{"compound": "orthorhombic InSmS3", "space_group": "No. 62", "system": "U: 5, valence: 3", "method": "r²SCAN+U, with Sm³⁺ and U = 5 eV", "r2SCAN+U energy of the highest occupied 4f state [eV]": -5.2}
{"compound": "triclinic ordered CuIn0.5Al0.5Se1.5S0.5", "space_group": "No. 1", "system": "(1-10) surface", "method": "r²SCAN", "γ_surf [J m-2]": 0.5}
{"compound": "monoclinic Zn3TlRbO4", "space_group": "No. 5", "method": "r²SCAN", "magnetic moment per atom [μB per atom]": 0.0}
{"compound": "cubic GeO2 (germanium dioxide)", "space_group": "No. 224", "method": "B3LYP", "electronic dielectric constant": 3.64, "lowest Γ-point optical vibrational wavenumber [1/cm]": 125, "maximum zone-center phonon frequency with LO-TO splitting [1/cm]": 1010, "expt.": "GeO2 (P42/mnm): electronic permittivity = 4.1 (in the basal plane)"}
{"compound": "rhombohedral Ta5Bi3K8O24", "space_group": "No. 146", "method": "G0W0 from r²SCAN", "G0W0 Fermi surface complexity factor for electrons": 1.9, "G0W0 electron effective mass along the lightest direction [m₀]": 0.50, "G0W0 electron effective mass along the heaviest direction [m₀]": 10.19, "assured Fermi surface complexity factor for electrons from G0W0": 1.7, "assured electron DOS mass m_de from one-shot GW [m₀]": 1.01}
{"compound": "trigonal Y2CaSe3", "space_group": "No. 164", "method": "phonons alone in r²SCAN, at 300 K", "electronic mean free path ℓ at T = 300 K from r²SCAN, with any spin–orbit coupling correction included [nm]": 4.5, "intrinsic (phonon-limited) resistivity ρ_e-ph at T = 300 K (r²SCAN plus SOC correction, if any) [uOhm cm]": 72.04}
{"compound": "orthorhombic CdO2 (cadmium peroxide)", "space_group": "No. 58", "method": "LDA", "heat of formation [eV/atom]": -0.8}
{"compound": "triclinic W2V2O11", "space_group": "No. 2", "method": "r²SCAN+U", "bulk elastic modulus [GPa]": 81}
{"compound": "LaSn3As4", "space_group": "R-3m", "method": "r²SCAN", "magnetic moment per atom [μB per atom]": 0.0}
{"compound": "tetragonal Tc3Hf4ScO", "space_group": "No. 123", "system": "spin-orbit: if heavy", "method": "Eliashberg theory (on r²SCAN's linear response, with PBEsol's spin-orbit correction)", "superconducting critical temperature T_c (isotropic Migdal–Eliashberg, r2SCAN, with any spin–orbit coupling correction) [K]": 0.5, "T_c (anisotropic Eliashberg, r2SCAN, any SOC correction included) [K]": 1.4, "electron-phonon coupling parameter λ_el-ph": 0.42, "logarithmic average phonon frequency ω_log [meV]": 19.7, "γ (r2SCAN, with SOC correction if any) [mJ/(mol K²)]": 19.87, "defect-free London length λ_L calculated with r2SCAN, including the spin-orbit correction if any [nm]": 60}
{"compound": "cubic AuSbTe", "space_group": "No. 198", "method": "r²SCAN+rVV10", "ρ [g/cm^3]": 9.33, "E_hull (compound itself excluded from the hull) [meV atom⁻¹]": 70, "E_coh [eV/atom]": 3.09, "density of states at the Fermi energy [per eV per atom]": 0.50}
{"compound": "ZnBe5O6", "space_group": "P31m", "system": "temperature: 300", "method": "Boltzmann equation in r²SCAN", "average lattice thermal conductivity at 300 K (r2SCAN) [W/m·K]": 44.3, "lattice contribution to the thermal conductivity along the least conducting axis at 300 K, calculated by solving the BTE with the r²SCAN functional [W/m·K]": 42.89, "highest-to-lowest directional ratio of lattice thermal conductivity κ_l at 300 K obtained by solving the BTE with r2SCAN force constants": 1.10, "average phonon broadening relative to mode frequency at 300 K from the BTE with the r2SCAN functional [%]": 0.49, "coherence fraction κ_C/(κ_P + κ_C) at 300 K from r2SCAN BTE calculations [%]": 1.43}
{"compound": "hexagonal V3Hf2Si", "space_group": "No. 194", "method": "r²SCAN", "calculated band gap [eV]": 0.0}
{"compound": "Heusler SnTiRu2", "method": "r²SCAN+rVV10", "ρ [g/cm^3]": 10.11, "E_coh [eV/atom]": 6.11}
{"compound": "monoclinic Sn2Ti5Cu7Na14O28", "space_group": "No. 12", "method": "r²SCAN+U", "ρ [g/cm^3]": 4.63, "E_hull (compound itself excluded from the hull) [meV atom⁻¹]": 37}
{"compound": "triclinic RuN3Cl2", "space_group": "No. 2", "method": "r²SCAN+rVV10", "ρ [g/cm^3]": 3.27, "E_hull (compound itself excluded from the hull) [meV atom⁻¹]": -102, "E_coh [eV/atom]": 4.44}
{"compound": "hexagonal Ga2Rh3Yb", "space_group": "No. 191", "method": "r²SCAN", "calculated band gap [eV]": 0.0}
{"compound": "rhombohedral Tl3GeTe3", "space_group": "No. 148", "method": "optB88-vdW", "heat of formation [eV/atom]": -0.2}
{"compound": "trigonal ZrCdTe2I2", "space_group": "No. 164", "system": "gap: HSE06, wavelength: 193, period: 100, width: 30, height: 150", "method": "Meep, on r²SCAN+D4 with the gap of HSE06", "extinction ratio of the wire grid at 193 nm [dB]": 30.3, "transmission of the wire grid at 193 nm [%]": 27}
{"compound": "orthorhombic VGaCa2O5", "space_group": "No. 62", "system": "temperature: 300", "method": "Boltzmann equation in PET-OMat, on a structure that the potential relaxed and DFT didn't", "fractional contribution of the wave-like channel to κ_ph at T = 300 K from the BTE using a machine-learning potential (MLP) [%]": 11.84, "fraction of the scattering of heat-carrying phonons arising from four-phonon (4ph) processes at 300 K in a Boltzmann transport calculation with a machine learning interatomic potential (MLIP) [%]": 5.6, "phonon mean-free-path at a normalised accumulated thermal conductivity of 0.5 at 300 K (Peierls–Boltzmann equation, ML interatomic potential) [nm]": 27.5, "κ_L along a at 300 K (MLIP, BTE) [W/m·K]": 4.99, "lattice thermal conductivity along the b axis at 300 K from the Boltzmann transport equation with a machine-learning potential [W/m·K]": 5.60, "lattice thermal conductivity κ_L in the c direction at 300 K from the phonon BTE with a machine learning interatomic potential [W/m·K]": 4.92}
{"compound": "cubic Pb4Dy12B3C", "space_group": "No. 229", "system": "(110) surface", "method": "r²SCAN", "γ_surf [J m-2]": 1.3}
{"compound": "trigonal HfSc2C2", "space_group": "No. 164", "system": "(0001) surface", "method": "r²SCAN+D4", "vacuum work function [eV]": 3.8}
{"compound": "rhombohedral InPb2Ba4TlO12", "space_group": "No. 148", "method": "r²SCAN+rVV10", "magnetic moment per atom [μB per atom]": 0.0}
{"compound": "MgZnSiO4", "space_group": "R3", "method": "r²SCAN", "magnetic moment per atom [μB per atom]": 0.0}